Simulation summary

## cubic rhenium(VI) oxide, (001)-plane biaxial strain: -1.2%
PBEsol results
density: 7.559 g/cc
average nearest-neighbor distance: 1.857 Å
shortest Re–X distance (X in the first shell): 1.851 Å
longest Re bond length in the first coordination shell: 1.877 Å
out-of-plane strain ε_⊥ for the (001) orientation: 0.207 %
lab value: unstrained ReO3 (D0_9, Pm-3m): density 7.38 g/cm³

## V in Im-3m
PBEsol results
density: 6.535 g/cc
average nearest-neighbor distance: 2.562 Å
length of lattice vector a: 2.958 Å
mean distance d_avg of the 8 nearest atoms from the V site: 2.562 Å
lab value: density 5.96 g/cm³ (bcc, 293 K), a = 3.039 Å (bcc, 298 K)

## C14 YOs2 in P63/mmc
PBEsol results
density: 14.83 g/cc
average nearest-neighbor distance: 2.754 Å
length of lattice vector a: 5.248 Å
c-axis length: 8.816 Å
mean distance d_avg of the 16 nearest atoms from the Y site: 3.138 Å
lab value: a = 5.303, c = 8.786 Å (MgZn2 type)

## AlB2-type hafnium diboride
PBEsol results
density: 11.38 g/cc
average nearest-neighbor distance: 2.036 Å
length of lattice vector a: 3.127 Å
c-axis length: 3.447 Å
mean distance d_avg of the 12 nearest atoms from the Hf site: 2.496 Å
lab value: density 11.2 g/cm³ (AlB2 type, X-ray density), a = 3.142, c = 3.476 Å

## InAlSb2 in P3m1
PBEsol results
density: 5.023 g/cc
average nearest-neighbor distance: 2.710 Å
length of lattice vector a: 4.470 Å
c-axis length: 7.363 Å
mean distance d_avg of the 4 nearest atoms from the Sb site: 2.746 Å

## Ga2AlP3 in Imm2
PBEsol results
density: 3.549 g/cc
average nearest-neighbor distance: 2.357 Å
length of lattice vector a: 3.856 Å
cell parameter along the b axis: 11.56 Å
c-axis length: 5.445 Å
mean distance d_avg of the 4 nearest atoms from the P site: 2.359 Å

## NaTiSe2 in R-3m
PBEsol results
density: 4.675 g/cc
average nearest-neighbor distance: 2.671 Å
length of lattice vector a: 3.650 Å
c-axis length: 21.13 Å
mean distance d_avg of the 3 nearest atoms from the Se site: 2.590 Å
lab value: a = 3.695 Å

## zinc-blende boron monoarsenide, (110)-plane biaxial strain: +2.4%
PBEsol results
density: 5.002 g/cc
average nearest-neighbor distance: 2.085 Å
shortest As–X distance (X in the first shell): 2.085 Å
longest As bond length in the first coordination shell: 2.113 Å
out-of-plane strain ε_⊥ for the (110) orientation: -0.629 %
lab value: unstrained BAs (F-43m): density 5.22 g/cm³

## hexagonal VAs (vanadium monoarsenide) in #194
PBEsol results
density: 7.155 g/cc
average nearest-neighbor distance: 2.472 Å
length of lattice vector a: 3.214 Å
c-axis length: 6.529 Å
mean distance d_avg of the 6 nearest atoms from the As site: 2.472 Å
lab value: VAs (Pnma): density 6.28 g/cm³

## Li4BrCl3 in Pm-3m
PBEsol results
density: 2.587 g/cc
average nearest-neighbor distance: 2.580 Å
length of lattice vector a: 5.160 Å
mean bond length at the Cl site for 6-fold coordination: 2.580 Å
mean bond length at the Br site for 6-fold coordination: 2.580 Å

## tetragonal ordered LiI0.5Br0.5 in #123
PBEsol results
density: 3.988 g/cc
average nearest-neighbor distance: 2.831 Å
mean bond length at the Br site for 6-fold coordination: 2.843 Å
mean bond length at the I site for 6-fold coordination: 2.843 Å

## rhombohedral ordered Ga0.5Al0.5As in #166
PBEsol results
density: 5.527 g/cc
average nearest-neighbor distance: 2.633 Å
length of lattice vector a: 3.748 Å
c-axis length: 18.27 Å
mean distance d_avg of the 6 nearest atoms from the As site: 2.646 Å